Simulation summary

SevenNet-l3i5 (machine-learned potential) gives monoclinic CGeSn2 (#8) (remark: without LO-TO splitting) a highest phonon wavenumber at q = 0 (without LO–TO splitting) of 471 cm⁻¹.
PET-OMat-S (machine-learned potential) gives YAl2P (P6222) (remark: without LO-TO splitting) a highest phonon wavenumber at q = 0 (without LO–TO splitting) of 446 cm⁻¹.
LDA predicts that trigonal O2Ti (#152) (keeping the GeO2 lattice) (remark: without LO-TO splitting) has a highest phonon wavenumber at q = 0 (without LO–TO splitting) of 890 cm⁻¹. In the lab, unstrained O2Ti (rutile, P42/mnm) shows a highest zone-centre phonon of 826 cm⁻¹ (Raman).
PBEsol gives tetragonal Ga2InN3 (#119) (remark: without LO-TO splitting) a highest phonon wavenumber at q = 0 (without LO–TO splitting) of 643 cm⁻¹.
EAM (force field) predicts that orthorhombic Ag3Al2Co3 (#69) (remark: without LO-TO splitting) has a highest phonon wavenumber at q = 0 (without LO–TO splitting) of 316 cm⁻¹.
PET-OMat-S (machine-learned potential) predicts that trigonal Cu7GeSi (#156) (remark: without LO-TO splitting) has a highest phonon wavenumber at q = 0 (without LO–TO splitting) of 270 cm⁻¹.
PBEsol predicts that Hf2ZrTiS8 (P-42m) (remark: without LO-TO splitting) has a highest phonon wavenumber at q = 0 (without LO–TO splitting) of 384 cm⁻¹.
r2SCAN predicts that B2 AgMg (#221) (remark: without LO-TO splitting) has a highest phonon wavenumber at q = 0 (without LO–TO splitting) of 206 cm⁻¹.